Within r2SCAN, BiLaLi2SSe3 [Pm] is found to have a mean atomic volume of 25 Å3/atom. Cu5Si [P-62m] (-3% uniaxial strain along [11-20], other dimensions held) was studied in r2SCAN, where its mean nearest-neighbour distance equals 2.459 Å, its shortest bond length from Cu to its first coordination sphere equals 2.441 Å and its distance from Cu to its farthest first-shell neighbor equals 2.560 Å. Within HSE06, OV [P4/nmm] (+0.75% shear strain between [100] and [001]) (remark: doubtful: the cell may not be fully relaxed) is found to have a mean density of states in a window of roughly ±0.2 eV centred on E_F of 0.472 states/eV per atom, an average Fermi velocity of 5.002 10⁵ m/s, an E_strained − E_unstrained of -0.295 meV/atom and a σ_shear of -1.013 GPa. Experiment gives TeZn (P63mc) a volume of 27.59 Å³/atom (diffraction). hexagonal TeZn [P6_3mc] was studied in vdW-DF3-opt1, where its mean atomic volume equals 28 Å3/atom. MgHgZn2Te4 [P3m1] (-3% biaxial strain in the (0001) plane, other dimensions held) was studied in r2SCAN, where its minimum optical phonon frequency ω_min at the Γ point (imaginary modes negative) equals 20.58 cm-1. Within r2SCAN, AlB4N4P [R3m] is found to have an E_form of -0.7 eV atom⁻¹. Within r2SCAN, rutile IrO2 (+3.38% shear strain between [100] and [001]) is found to have a minimum optical phonon frequency ω_min at the Γ point (imaginary modes negative) of 178.7 cm-1. Within r2SCAN, GeSi7 [P3m1] (remark: without LO-TO splitting) is found to have an ω_max(Γ) of 506 cm-1. CaMg2Pd4Y [P-6m2] was studied in PBEsol, where its mean atomic volume equals 19 Å3/atom. LiNbO2 [R3m] was studied in PBEsol+DMFT, where its largest persistent d-electron local moment in the paramagnet equals 0.000 μ_B and its instantaneous d-shell moment (maximum over sites) equals 1.511 μ_B. Within TM, S2V [R-3m] (remark: not the ground state; doubtful) is found to have a mean density of states in a window of roughly ±0.2 eV centred on E_F of 0.787 states/eV per atom and an average Fermi velocity of 2.812 10⁵ m/s. Within r²SCAN+SOC, Rh2Ti [Cmmm] is found to have a mean atomic volume of 14 Å3/atom. Within HSE06, Al2N2NbTi3 [P3m1] is found to have a mean density of states in a window of roughly ±0.2 eV centred on E_F of 0.339 states/eV per atom. Within PBEsol, GeP4SnZn2 [I-4] is found to have an E_form of -0.2 eV atom⁻¹. Cd3Se2Te2Zn [Cmm2] was studied in PET-OMat-S (machine-learned potential) (remark: without LO-TO splitting), where its ω_max(Γ) equals 169 cm-1. MgPtRhSc [F-43m] was studied in PET-OMAD-S (machine-learned potential), where its E_form equals -0.9 eV atom⁻¹. MgSe2 [R-3m] (+3.6% biaxial strain in the (0001) plane) was studied in SCAN, where its mean atomic volume equals 26 Å3/atom. Within EAM (force field), AgAl5 [P2/m] is found to have a mean atomic volume of 17 Å3/atom. Within HSE06, Sc2GaN3 [I4/mmm] is found to have a calculated smallest direct gap of 1.578 eV. Within HSE06, Cd2MgSe5Zn2 [Imm2] (on the lattice of MgCd2Zn2S5) is found to have a calculated smallest direct gap of 2.604 eV. Within HSE06, Se4Sn3 [C2/m] is found to have a mean atomic volume of 28 Å3/atom. Ti2GeO [R3m] was studied in PBEsol (remark: without LO-TO splitting), where its ω_max(Γ) equals 489 cm-1. CMo2 [P-31m] was studied in r2SCAN, where its mean density of states in a window of roughly ±0.2 eV centred on E_F equals 0.635 states/eV per atom. Within CHGNet 0.3.0 (machine-learned potential), chalcopyrite AgInS2 [I-42d] (+1.5% shear strain between [100] and [001]) (remark: without LO-TO splitting) is found to have an ω_max(Γ) of 240 cm-1. Within r²SCAN-L, AlAsB2P2 [I-4m2] (+1% biaxial strain in the (001) plane) is found to have a mean atomic volume of 15 Å3/atom. AsKP2Zn4 [P4/mmm] (on the lattice of RbZn4P2As) was studied in MACE-MPA-0+D3(BJ) (machine-learned potential), where its minimum optical phonon frequency ω_min at the Γ point (imaginary modes negative) equals 49.52 cm-1. LaZrNi2Ge2 [P-3m1] was studied in LAK, where its mean atomic volume equals 19 Å3/atom. Within r2SCAN, GeHf3O8 [P2/m] (remark: without LO-TO splitting) is found to have an ω_max(Γ) of 818 cm-1. Within HSE06, HgIn4Sb4S [R3m] (+2% uniaxial strain along [1-100]) is found to have a calculated bandgap energy of 0.2 eV. fergusonite NbO4Y was studied in PET-OMat-S (machine-learned potential), where its energy difference ΔE with respect to the I41/a phase equals -2.39 meV/atom. Bi4KRb3Sr4 [I4mm] (+2.4% biaxial strain in the (001) plane) was studied in r2SCAN, where its mean atomic volume equals 49 Å3/atom. Mg3Y2Zr [P4/mmm] was studied in HISS+SOC, where its mean density of states in a window of roughly ±0.2 eV centred on E_F equals 0.483 states/eV per atom.